Tl2S5 (P212121): theory against experiment

Volume
- measured: 25.97 Å³/atom (diffraction)
- calculated, r²SCAN+rVV10: 25.69 Å³/atom

Density
- measured: 5.18 g/cm³ (single crystal, directly measured density)
- measured: 5.19 g/cm³ (orthorhombic)
- calculated, r²SCAN+rVV10: 5.25 g/cm³